1. Al4SiC2 in P3: DFT (r2SCAN) heat of formation -0.02 eV atom⁻¹
2. hexagonal diarsenic tritelluride (As$_2$Te$_3$) in P6$_3$cm: r2SCAN+rVV10 magnetic moment 0.00 μB per atom
3. orthorhombic Cs$_2$HgSn in Cmcm: HSEsol theoretical energy gap 0.61 eV
4. In2GeTe4 in P-1: r2SCAN+rVV10 atomic volume 33.0 A^3/atom
5. tetragonal LuGa$_3$ in I4/mmm: DFT (r2SCAN) atomic volume 18.5 A^3/atom [lab value: LuGa3 (Pm-3m): volume = 18.11 Å³/atom (diffraction)]
6. Mg3O2(SeO3) in P-1: r2SCAN+rVV10 theoretical density 3.36 g/cm^3, energy relative to competing phases 185 meV per atom, atomization energy per atom 4.67 eV atom⁻¹
7. cubic Ni$_6$CrO$_8$ in Fm$\bar{3}$m: r2SCAN+U heat of formation -1.36 eV atom⁻¹
8. HfTi10MnB24 in Cmmm: DFT (r2SCAN) heat of formation -1.03 eV atom⁻¹
9. tetragonal Fe$_6$PdCuAl$_8$ in P4/mmm: DFT (r2SCAN) heat of formation -0.31 eV atom⁻¹
10. orthorhombic dimolybdenum trioxide (Mo$_2$O$_3$) in Fddd: r2SCAN+U elastic shear modulus 47 GPa, Young's modulus E 125 GPa
11. monoclinic ZnGa$_2$TiO$_6$ in Cm, spin polarization neglected: DFT (r2SCAN) theoretical min. direct gap 2.88 eV
12. Mn4C3N in P-43m: DFT (r2SCAN) atomic volume 10.5 A^3/atom